First-principles data

DFT-r2SCAN gives tetragonal MgW4Ir5 (No. 123) an electronic density of states near the Fermi level (within about 0.2 eV) of 0.430 states/eV per atom.

DFT-r2SCAN predicts that a neutral vacancy on the sulfur sublattice (VS) in rhombohedral CaCu3S3 (No. 148) (28-site supercell) has an electronic density of states near the Fermi level (within about 0.4 eV) of 0.461 states/eV per atom.

DFT-PBEsol predicts that a (110)-oriented film of Sc3RuAg2 (~9 Å thick, indexed on the ordered crystal's axes, outermost Ag replaced by Cd) has a vacuum work function of 3.98 eV.

DFT-PBEsol gives a ruthenium-for-rhodium substitution (RuRh) in tetragonal CeRhIn5 (No. 123) (1 in every 4 substituted) a substitutional energy of 1.01 eV.

DFT-r2SCAN predicts that neutral antisite arsenic on the antimony sublattice (AsSb) (site 4 of 4) in triclinic In5AlAs2Sb4 (No. 1) (36-atom simulation cell, with respect to the elemental phases) has a formation energy E_f of -0.31 eV.

DFT-r2SCAN predicts that rhombohedral NaRhSe2 (No. 160) has a formation enthalpy of -0.83 eV atom⁻¹.

rSCAN predicts that a neutral vacancy on the nickel sublattice (VNi) in hexagonal SrNi2Al9 (No. 191) (24-site supercell) has an electronic density of states near the Fermi level (within about 0.4 eV) of 0.310 states/eV per atom.

HSEsol gives the (11-20) facet of rhombohedral KPrTe2 (No. 166) (film thickness 4.6 Å) a maximum site-projected spin moment of 1.931 Bohr magnetons.

optPBE-vdW gives a neutral vacancy on the manganese sublattice (VMn) (site 2 of 2) in triclinic MnBi2Te4 (No. 2) (28-site supercell) (remark: not the ground state) a total magnetic moment per cell of 13.01 Bohr magnetons and a maximum site-projected spin moment of 4.101 Bohr magnetons.

MACE-MPA-0 (machine-learned potential) gives triclinic Mg4ZrTiO8 (No. 2) a G_H of 61.74 GPa, an E_VRH of 160.3 GPa, an ω_max(Γ) of the simulation cell of 687.5 1/cm, a mixing enthalpy with respect to C2/m Mg2ZrO4 and C2/m Mg2TiO4 of 9.139 meV per atom, a ν (Hill average) of 0.298 and a polycrystalline longitudinal sound velocity of 7.963 km s⁻¹.

DFT-HSE06 gives orthorhombic Ag2GeS3 (No. 36) a computed band-gap energy of 1.78 eV. Measurements on it find a band gap of 1.98 eV (optical absorption edge).

SevenNet-l3i5 (machine-learned potential) gives α-Co2Si a formation enthalpy of -0.50 eV atom⁻¹. Measurements on Co2Si (Pnma) find a formation enthalpy of -27.6 kcal/mol (Co2Si type, orthorhombic).

DFT-HSE06 predicts that a neutral vacancy on the oxygen sublattice (VO) in tetragonal RbLaMo2O8 (No. 126) (24-site supercell) has a computed largest spacing between adjacent energy levels near the Fermi level of 2.942 eV and a computed energy of the lowest unoccupied state relative to the highest occupied state of 2.446 eV.

r2SCAN+rVV10 gives a neutral vacancy on the fluorine sublattice (VF) (site 3 of 3) in monoclinic PdF5 (No. 15) (36-site supercell) an electronic density of states near the Fermi level (within about 0.4 eV) of 0.776 states/eV per atom.

DFT-HSE06 predicts that a phosphorus-for-oxygen substitution (P(O)) in zircon-type LuVO4 (No. 141) (4.17% P-doped) has a computed largest spacing between adjacent energy levels near the Fermi level of 1.475 eV, a computed energy of the lowest unoccupied state relative to the highest occupied state of 1.475 eV, a total magnetic moment per cell of 1 Bohr magnetons and a maximum site-projected spin moment of 0.369 Bohr magnetons. Experimentally, undoped LuVO4 (I41/amd) has a band gap of 3.87 eV (luminescence excitation spectra).

SevenNet-0+D3(BJ) (machine-learned potential) gives a neutral As-on-Se antisite in a sheet of AsSeCl (36-atom cell, from the pure elements) (remark: doubtful: it relaxed to a cell whose proportions differ from the given one's by over 8%) a formation energy E_f of 0.35 eV.

DFT (LDA) predicts that Hf3In4 (P4/mbm) has an electronic density of states near the Fermi level (within about 0.4 eV) of 0.692 states/eV per atom.

DFT-r2SCAN gives a cadmium-for-indium substitution (CdIn) in hexagonal InSn (No. 187) (1 in every 18 substituted) (remark: doubtful) an electronic density of states near the Fermi level (within about 0.4 eV) of 0.465 states/eV per atom.

mBEEF predicts that the (100) facet of monoclinic TiSiNbGe3 (No. 5) (film thickness 6.4 Å) has a vacuum work function of 4.40 eV.

DFT-r2SCAN gives CdHg6SeTe6 (Imm2) a computed band-gap energy of 0.00 eV.

r2SCAN+SOC gives monoclinic Y3Ir7Ni2 (No. 12) an electronic density of states near the Fermi level (within about 0.4 eV) of 0.785 states/eV per atom.

DFT-PBEsol gives the (11-20) surface of Ca3La2 (R-3m) (7.5 Å film) a surface formation energy of 0.71 J/m².

DFT-r2SCAN predicts that an yttrium-for-barium substitution (YBa) in rhombohedral Ba2BiTaO6 (No. 148) (1 in every 6 substituted) has a unit-cell edge length a of 6.125 Å, a c-axis length of 14.48 Å, an average distance from the dopant site to its 3 nearest neighbors of 2.279 Å and a ΔV/V (per-atom volumes) of -0.779 %.

DFT-HSE06 gives a sulfur-for-bromine substitution (SBr) (site 1 of 3) in triclinic CsInBr3 (No. 2) (1 in every 18 substituted) a computed energy of the lowest unoccupied state relative to the highest occupied state of 1.344 eV, a total magnetic moment per cell of 1 Bohr magnetons and a maximum site-projected spin moment of 0.295 Bohr magnetons.

r2SCAN+D4+SOC gives the (11-20) facet of trigonal MgCd2S2Te (No. 156) (film thickness 6.4 Å) (remark: doubtful: it includes the strain energy of another functional's geometry) a surface formation energy of 0.47 J/m².

DFT-PBEsol gives the (11-20) surface of SrMg5P4 (P-3m1) (4.2 Å film) a computed band-gap energy of 1.33 eV.

DFT-r2SCAN gives monoclinic Au3Sn2Sb (No. 15) an average volume per atom of 25.3 A^3/atom.

SCAN predicts that a platinum-for-cadmium substitution (PtCd) in hawleyite (CdS) (1 in every 16 substituted) has a total magnetic moment per cell of 2 Bohr magnetons and a maximum site-projected spin moment of 0.968 Bohr magnetons.

DFT-HSE06 predicts that PrVO3 (Pm-3m) has a maximum site-projected spin moment of 1.935 Bohr magnetons. Experiment gives PrVO3 (P21/c) an ordered moment of 1.62 μB (single crystal, for Pr, 10 K, single-crystal neutron diffraction).

DFT-r2SCAN gives a neutral vacancy on the terbium sublattice (VTb) in hexagonal TbCo3B2 (No. 191) (36-atom simulation cell, with respect to the elemental phases) (remark: doubtful: it includes the strain energy of another functional's geometry) a formation energy E_f of 3.94 eV.

DFT-r2SCAN predicts that an ultrathin sheet of CuBi has an electronic density of states near the Fermi level (within about 0.4 eV) of 0.312 states/eV per atom.

DFT-HSE06 gives an iodine-for-tellurium substitution (ITe) in hexagonal PdTe (1 in every 16 substituted) a substitutional energy of 0.69 eV.